At the rSCAN level, rhombohedral BiInS2 in #160 shows a V/N of 28 Å³/atom. According to MS-B86bl, HfCuSi2 in P4/nmm has a ΔHf of -0.4 eV/atom. At the r²SCAN+rVV10 level, monoclinic TiSSe in #11 shows a mean distance between the titanium site and the 6 closest atoms of 2.484 Å. At the r²SCAN level, tetragonal AgMgBa in #139 shows a bulk resistivity × MFP, c direction of 46.24 10⁻¹⁶ Ω m². According to r²SCAN+D3(BJ), rhombohedral CS2 in #167 (under an applied pressure of 8 GPa) has a wavenumber of the lowest-lying optical phonon at the Brillouin zone centre (negative if imaginary) of 40.48 cm⁻¹. At the HSE level, cubic AgCu3Br4 in #215 shows an E_mix (ref. CuBr and AgBr, both F-43m) of 8.503 meV/atom. At the MACE-MPA-0 (machine-learned potential) level, rhombohedral NbRb3Se3Te in #160 shows an elastic modulus C44 of 11.04 GPa, a VRH Poisson's ratio of 0.352, a longitudinal wave speed cL in a polycrystal of 2.415 km/s, an isotropic aggregate VS of 1.153 km/s and a θD from the mean sound velocity of 114.1 K. At the r²SCAN level, orthorhombic Ag2SiSeTe2 in #36 (remark: without LO-TO splitting) shows a top zone-centre optical mode of 378 cm⁻¹. At the HISS level, tetragonal ZnCuPt2 in #123 shows a compression modulus of 196 GPa. At the HSE level, orthorhombic RuNbVTa in #74 shows a near-Fermi-level density of states (DOS, window half-width ≈ 0.4 eV) of 0.447 states/eV per atom, a max. Γ phonon freq. (computed cell) of 294.9 cm⁻¹ and an E_mix (ref. Ta2NbRu and V2NbRu, both P4/mmm) of 51.99 meV/atom. At the LDA (VWN) level, rhombohedral Pt in #166 shows a near-Fermi-level density of states (DOS, window half-width ≈ 0.2 eV) of 1.851 states/eV per atom and a mean Fermi velocity ⟨vF⟩ of 3.526 10⁵ m/s. According to r²SCAN, tetragonal SnVTi2 in #123 has a density ρ of 6.516 g/cc, a mean nearest-neighbor separation of 2.765 Å, a lattice parameter a of 3.327 Å, a c-axis length of 6.112 Å and a mean distance between the vanadium site and the 14 closest atoms of 2.942 Å. At the GGA-PBEsol level, tetragonal NiPtCo2 in #139 (-3% biaxial strain parallel to (100), zero out-of-plane strain) (remark: without LO-TO splitting) shows a top zone-centre optical mode of 288 cm⁻¹. According to HSE, tetragonal Al4CuNi2 in #139 (remark: without LO-TO splitting) has a top zone-centre optical mode of 386 cm⁻¹. At the HSE03 level, perovskite AlTi3C shows a near-Fermi-level density of states (DOS, window half-width ≈ 0.2 eV) of 0.473 states/eV per atom. At the MACE-MPA-0 (machine-learned potential) level, MgAu5As in P4/mmm shows an elastic modulus C44 of 18.62 GPa, a VRH Poisson's ratio of 0.417, a longitudinal wave speed cL in a polycrystal of 2.897 km/s, an isotropic aggregate VS of 1.094 km/s and a θD from the mean sound velocity of 137.9 K. According to PET-OMat-S+D3(BJ) (machine-learned potential), orthorhombic TeO2 in #43 (remark: doubtful: it relaxed to a cell whose proportions differ from the given one's by over 8%) has a V/N of 15 Å³/atom. In experiments on TeO2 (P41212), the volume is 14.66 Å³/atom (diffraction). At the HSE level, rhombohedral In3B2As4Sb in #160 (lattice parameters set to Ga3B2As4Sb values) shows a near-Fermi-level density of states (DOS, window half-width ≈ 0.2 eV) of 0.077 states/eV per atom. According to SOGGA, orthorhombic Al3GaP3Sb in #38 has a ΔHf of -0.3 eV/atom. At the MACE-MPA-0 (machine-learned potential) level, orthorhombic Ni5Mn in #65 shows a G_Hill of 91.11 GPa, a Hill-averaged Young's modulus of 234.5 GPa, a VRH Poisson's ratio of 0.287, a longitudinal wave speed cL in a polycrystal of 5.969 km/s, an isotropic aggregate VS of 3.262 km/s and a θD from the mean sound velocity of 483.2 K. According to LAK, orthorhombic AlB3P2Bi2 in #35 has a ΔHf of 0.5 eV/atom. At the HSE level, rhombohedral Ga2B2P3Sb in #160 (remark: doubtful) shows an electron effective mass m* of 0.34 m₀. According to GGA-PBEsol, Cd4Zn2SeS3Te2 in C2 (-1.5% biaxial strain in the (001) plane) has a strain energy of 2.111 meV/atom and a direction-averaged in-plane stress σip (positive for tension) of -0.875 GPa. At the r²SCAN+SOC level, tetragonal Ga2AuLa3 in #123 shows a V/N of 27 Å³/atom. At the HISS level, rhombohedral Pb5SeTe4 in #160 shows an electron effective mass m* of 0.35 m₀. According to PET-OMat-S (machine-learned potential), ZrRuSi2 in R-3m has a ΔHf of -0.7 eV/atom. At the PET-OMAD-S (machine-learned potential) level, Ta3VW4 in P4/mmm shows a wavenumber of the lowest-lying optical phonon at the Brillouin zone centre (negative if imaginary) of 46.62 cm⁻¹. At the PET-OMat-S (machine-learned potential) level, TeS2 in Fdd2 shows a V/N of 29 Å³/atom. According to GGA-PBEsol, NH4Cl in P-43m has a V/N of 9 Å³/atom. At the HSE06+D3(BJ) level, rhombohedral GaInSe2 in #160 shows a V/N of 26 Å³/atom. According to SCAN+rVV10, rhombohedral InYSSe in #160 has a ΔHf of -1.6 eV/atom. At the PET-MAD-S 1.6+D3(BJ) (machine-learned potential) level, orthorhombic ZnBa2As2 in #72 shows a ΔHf of -1.2 eV/atom.